Benchmark for Zr3Al (Pm-3m)

Resistivity at 300 K. Calculations give 36.37 μΩ cm with DFT-r2SCAN and 31.77 μΩ cm with DFT-PBEsol. In the lab it is 93 μΩ cm (293 K).

Volume. Calculations give 20.85 Å³/atom with r2SCAN+D4, 20.81 Å³/atom with PBE0, 20.99 Å³/atom with MACE-MPA-0 (machine-learned potential), 20.41 Å³/atom with vdW-DF-cx, 20.9 Å³/atom with r2SCANh, 21.02 Å³/atom with DFT-PBE, 21.22 Å³/atom with PET-MAD-S 1.6 (machine-learned potential), 21.77 Å³/atom with BLYP, 20.73 Å³/atom with OFR2, 20.28 Å³/atom with DFT-PBEsol, 19.72 Å³/atom with DFT (LDA), 20.35 Å³/atom with HSEsol, 20.85 Å³/atom with DFT-HSE06 and 20.96 Å³/atom with DFT-r2SCAN. In the lab it is 21.18 Å³/atom (diffraction).

Superconducting temperature. Calculations give 0.76 K with r2SCAN, by Allen and Dynes formula, 0.67 K with DFT-r2SCAN, 0.75 K with r2SCAN, by McMillan's formula, 0.4 K with anisotropic Eliashberg theory in PBEsol, 0.7 K with anisotropic Eliashberg theory in r2SCAN, 0.4 K with isotropic Eliashberg theory in PBEsol and 0.7 K with isotropic Eliashberg theory in r2SCAN. In the lab it is 0.73 K and 0.72 K (Cu3Au type).

Lattice constant a. Calculations give 4.29 Å with DFT (LDA), 4.381 Å with DFT-PBE, 4.398 Å with rVV10, 4.452 Å with vdW-DF2, 4.368 Å with r2SCAN0, 4.407 Å with B3LYP, 4.404 Å with revPBE, 4.338 Å with vdW-DF-cx, 4.369 Å with DFT-HSE06, 4.377 Å with DFT-r2SCAN, 4.361 Å with OFR2, 4.362 Å with MS2, 4.366 Å with PBE0 and 4.329 Å with DFT-PBEsol. Measurements give 4.381 Å (L1_2) and 4.372 Å (Cu3Au type).

Thermal expansion at 300 K. Calculations give 8.253 10⁻⁶/K with DFT-PBEsol. Experiment gives 8.46 10⁻⁶/K.